We ran r²SCAN on AlCo2Sc2 (space group Cmmm, orthorhombic) and found that its site-projected magnetic moment of Sc is -0.19 μ_B and its site-projected magnetic moment of Co is 1.30 μ_B.
When FeNbMo2Se8 (space group Pmm2) is calculated with r²SCAN+rVV10, the site-projected magnetic moment of Fe is 1.85 μ_B and the site-projected magnetic moment of Nb is -0.25 μ_B.
When GaCoU (space group P-62m, hexagonal) is calculated with r²SCAN, the site-projected magnetic moment of U is 1.81 μ_B. As measured, GaCoU (P-62m) has an ordered moment of 0.74 μB (hexagonal ZrNiAl-type, single crystal, for U, 2 K, SQUID magnetometry).
When V3CrMn2 (space group P4/mmm) is calculated with r²SCAN, the site-projected magnetic moment of Cr is 1.78 μ_B and the site-projected magnetic moment of Mn is 2.35 μ_B.
We ran r²SCAN+U on CrMnCsF6 (space group P312, trigonal) and found that its site-projected magnetic moment of Mn is 4.28 μ_B, its site-projected magnetic moment of Cr is 2.43 μ_B and its site-projected magnetic moment of F is 0.04 μ_B.
We ran r²SCAN+U+rVV10 on Na6VBr8 (space group Fm-3m) and found that its site-projected magnetic moment of V is 2.62 μ_B.
We ran r²SCAN+rVV10 on C14H8ClCuN5O4 (space group Cc, monoclinic) and found that its site-projected magnetic moment of Cu is 0.67 μ_B.
When Zr4EuLa3O14 (space group R-3m, rhombohedral) is calculated with r²SCAN, the site-projected magnetic moment of Eu is 5.99 μ_B.
We ran r²SCAN+U+rVV10 on NiRb2Cl5 (space group I4mm, tetragonal) and found that its site-projected magnetic moment of Ni is 1.13 μ_B.
When FeMn4Ge3 (space group P-31m, trigonal) is calculated with r²SCAN, the site-projected magnetic moment of Fe is 2.20 μ_B and the site-projected magnetic moment of Ge is -0.16 μ_B.
When Zn6V (space group Fm-3m, cubic) is calculated with r²SCAN, the site-projected magnetic moment of V is 1.52 μ_B.
We ran r²SCAN on YbCmO4 (space group R-3m, rhombohedral) and found that its site-projected magnetic moment of Yb is -0.96 μ_B and its Cm magnetic moment is 5.51 μ_B.